As measured, CaTiO3 (I4/mcm) has a = 5.498, c = 7.783 Å (298 K, diffraction). As measured, CaTiO3 (Pnma) has a density of 4.1 g/cm³ (293 K). DFT-PBEsol gives tetragonal CaTiO3 (space group No. 140) a theoretical density of 4.079 g cm⁻³, an avg. NN distance r_NN of 2.035 Å, a cell length a of 5.341 Å, a lattice parameter c of 7.759 Å and an average nearest-neighbor distance around Ca (CN = 12) of 2.708 Å.

WC+SOC predicts that the (0001) surface of LiAg2 (space group P-3m1) (13.7 Å film) has a N(E) within ~0.2 eV of E_F of 0.294 states/eV per atom.

DFT-PBE gives a CaMoO4(001) slab (space group No. 88) (8.3 Å thick layer) (remark: doubtful: it includes the strain energy of another functional's geometry) a surface formation energy of 0.39 J m-2.

DFT (LDA) predicts that Sb substituting for Si (next to 1 Co and 3 Ni) in CoNi3Si8 (space group Pmmm) (1 in 16) has a N(E) within ~0.4 eV of E_F of 0.267 states/eV per atom.

DFT-PBEsol gives the (110) surface of NiO2 (space group I4/m) (6.7 Å film) a surface formation energy of 0.81 J m-2.

DFT-r2SCAN predicts that a two-dimensional structure of ordered GeSb2Se0.5Te3.5 (space group No. 8) (2-layer-thick film) (remark: doubtful) has an electron affinity of 4.20 eV.

r2SCAN+D4 gives an ordered Hg0.5Zn0.5S0.5Se0.5(11-20) slab (space group No. 156) (10.1 Å thick layer) (remark: doubtful: it includes the strain energy of another functional's geometry) a surface formation energy of 0.29 J m-2.

DFT-PBE gives Ga2AlPAs2 (space group No. 156) a calculated lowest direct band-gap energy E_dir of 1.047 eV.

DFT-PBEsol gives a 3R-LaCuO2(11-20) slab (7.6 Å thick layer) a calculated lowest direct band-gap energy E_dir of 2.154 eV.

DFT-r2SCAN predicts that Pb substituting for Hf (site 2 of 3) in Hf3CN2 (space group P-3m1) (5.56% Pb) has a N(E) within ~0.4 eV of E_F of 0.237 states/eV per atom.

DFT-PBE gives a CoNiSi4(100) slab (space group No. 12) (18.5 Å thick layer) a work function φ of 4.90 eV.

PBE+D3(BJ) predicts that a two-dimensional structure of MnBi2Te4 (space group No. 166) (2-layer-thick film) has an energy of cleavage of 0.45 J m-2.

MACE-MPA-0+D3(BJ) (machine-learned potential) gives a two-dimensional structure of Sb2SeS2 a mixing energy relative to isostructural Sb2S3 and Sb2Se3 sheets of 1.631 meV atom⁻¹.

rev-vdW-DF2 gives WMo3Se8 (space group Pmm2) a mean atomic volume of 21.0 Å^3/atom.

PET-OMat-S (machine-learned potential) predicts that the (100) surface of V2Al5 (space group P4/mbm) (9.0 Å film) has a surface formation energy of 1.87 J m-2.

PET-MAD-S 1.6+D3(BJ) (machine-learned potential) gives ordered In0.5Ga0.5Se0.5Te0.5 (space group No. 156) a lowest Γ-point phonon frequency excluding acoustic modes (imaginary reported as negative) of 18.53 1/cm.

As measured, bulk Tc (P63/mmc) has a band gap of 0 eV (a metal, no gap). DFT-r2SCAN gives a hcp Tc(10-10) slab (space group No. 194) (9.4 Å thick layer) a calculated energy gap of 0.00 eV.

HSE06@PBE gives the (11-20) surface of K2ClBr (space group R-3m) (9.0 Å film) an electron affinity of 1.36 eV.

DFT-r2SCAN gives the (010) surface of MnP-type PdSi (space group Pnma) (6.9 Å film) a work function φ of 4.67 eV.

SCAN predicts that Mg2PtSi (space group P63/mmc) has a N(E) within ~0.4 eV of E_F of 0.216 states/eV per atom.

Experiment gives Ni (Fm-3m) an ordered moment of 0.62 μB (for Ni, neutron scattering). RPBE predicts that Ni has a N(E) within ~0.2 eV of E_F of 1.652 states/eV per atom, a mean carrier speed at the Fermi energy of 2.867 10⁵ m/s, a spin polarization near the Fermi level of -79.14 % and a largest local magnetic moment (spin contribution) of 0.709 μB.

When NiGe (Pnma) is measured, a = 5.381, b = 3.428, c = 5.811 Å (on the paper's own axes). DFT-r2SCAN gives orthorhombic NiGe (space group No. 62) a cell length a of 5.286 Å, a cell parameter along the b axis of 3.461 Å, a lattice parameter c of 5.811 Å, a theoretical density of 8.206 g cm⁻³, an avg. NN distance r_NN of 2.325 Å and a minimum distance between any two atoms of 2.325 Å.

DFT-PBE predicts that an ordered InP0.5Sb0.5(11-20) slab (space group No. 160) (6.7 Å thick layer) has an ionization potential of 4.87 eV.

HSE06@PBE predicts that an ordered In0.5Al0.5Sb(11-20) slab (space group No. 160) (9.0 Å thick layer) has an electron affinity of 3.72 eV.